Calculated properties

| Crystal | Space group | Case | Theory | Remark | Result | observed |
|---|---|---|---|---|---|---|
| (101) SrNi$_2$Ge$_2$ surface | I4/mmm, No. 139 | film thickness 15.3 Å | HSE06 | - | electronic DOS in a window of about ±0.2 eV centered on the Fermi energy 0.381 states/eV per atom | - |
| Mg$_4$Au$_3$As | R$\bar{3}$m, No. 166 | Ag on the Au site (14-fold site), site fraction 1/12 | HSE06 | - | electronic DOS in a window of about ±0.4 eV centered on the Fermi energy 0.246 states/eV per atom | - |
| RuCoNi | C2/m, No. 12 | - | SOGGA | doubtful: it includes the strain energy of another functional's geometry | ΔE$_f$ 0.2 eV/atom | - |
| TaMoS$_3$Te | Pm, No. 6 | - | rev-vdW-DF2 | - | electronic DOS in a window of about ±0.4 eV centered on the Fermi energy 0.352 states/eV per atom | - |
| Rb$_2$MgFeH$_6$ | P$\bar{3}$m1, No. 164 | - | PET-OMat-S (machine-learned potential) | - | average volume per atom 16 Å³/atom | - |
| HfZrS$_2$Se$_2$ | Cm, No. 8 | two-dimensional structure, number of layers: 2 | sX-LDA | - | calculated minimum direct band gap 1.075 eV | - |
| PtIn4 | P4/nbm | - | PBEsol | - | bulk modulus 62 GPa | - |
| BaSrF2 | R-3m | (11-20) surface, 6.6 Å film | r2SCAN | - | calculated band gap 0.0 eV | - |
| NiAl$_{12}$ | Im$\bar{3}$, No. 204 | neutral Al-on-Ni antisite, supercell size: 52 atoms, chemical potential limit: Ni-rich | PBEsol | - | formation enthalpy 1.6 eV | - |
| HgN2 | C2/m | (010) surface, 8.7 Å film | HSE06 | - | calculated band gap 2.0 eV | - |
| SrZnO$_2$ | Pnma, No. 62 | - | HSE03 | - | calculated band gap 3.6 eV | SrZnO2 (Pnma): band gap 3.95 eV (nanostructure, optical absorption edge) |
| (111) Rh$_3$Sn surface | Pm$\bar{3}$m, No. 221 | film thickness 9.0 Å | HSE06 | - | calculated band gap 0.0 eV | - |
| Ni$_2$InZn | I4/mmm, No. 139 | - | PET-OMat-S (machine-learned potential) | - | average volume per atom 14 Å³/atom | - |
| Pb$_4$S$_2$SeTe | C2, No. 5 | neutral S-on-Te antisite, 32-atom supercell | PBE0-1/3 | - | calculated width of the largest electronic gap close to E$_F$ 1.982 eV; calculated E$_{gap}$ (HOMO-LUMO) 1.982 eV | - |
| (10$\bar{1}$0) Y$_3$PTe$_2$ surface | P$\bar{3}$m1, No. 164 | film thickness 14.3 Å | PET-OMat-S (machine-learned potential) | - | surface energy 0.9 J/m2 | - |
| Nb$_3$Mn$_8$In | P3m1, No. 156 | W on the Nb site (next to 1 In, 12 Mn and 3 Nb), site fraction 1/9 | r2SCAN | doubtful: it includes the strain energy of another functional's geometry | substitutional energy 0.6 eV | - |
| YPtAg$_2$ | I4/mmm, No. 139 | - | PBEsol | without LO-TO splitting | highest optical phonon frequency at Γ 189 cm⁻¹ | - |
| Ag$_5$Al | Pmmn, No. 59 | - | AM05 | doubtful | electronic DOS in a window of about ±0.4 eV centered on the Fermi energy 0.312 states/eV per atom | - |
| (110) Rb$_3$CrH$_6$ surface | Fm$\bar{3}$m, No. 225 | film thickness 9.3 Å | PBEsol+DMFT | - | highest long-lived on-site d-electron moment in the paramagnetic (PM) phase 3.329 μB; largest instantaneous d-shell magnetic moment 3.504 μB | - |
| Pt3SSe3Te2 | Cm | (010) surface, 5.8 Å film | r2SCAN | - | workfunction 5.0 eV | - |
| π-Mg$_3$FeAl$_9$Si$_5$ | - | Cd on the Al site (3-fold site), site fraction 1/18 | AM05 | doubtful: it includes the strain energy of another functional's geometry | substitutional energy 0.9 eV | - |
| Ta2AlC MAX phase | P63/mmc | (10-10) surface, 8.0 Å film | HSE06 | - | electronic DOS in a window of about ±0.2 eV centered on the Fermi energy 0.400 states/eV per atom | - |
| scheelite-type BaMoO$_4$ | I4$_1$/a, No. 88 | Ti on the Mo site, site fraction 1/4 | PBEsol+SOC | - | total spin moment per cell 2 μB; largest on-site spin moment 0.558 μB; magnitude of the largest atomic orbital magnetic moment 0.003 μB | - |
| (110) CaNiGa$_2$ surface | Cmcm, No. 63 | film thickness 7.4 Å | SG4 | doubtful: it includes the strain energy of another functional's geometry | surface energy 1.3 J/m2 | - |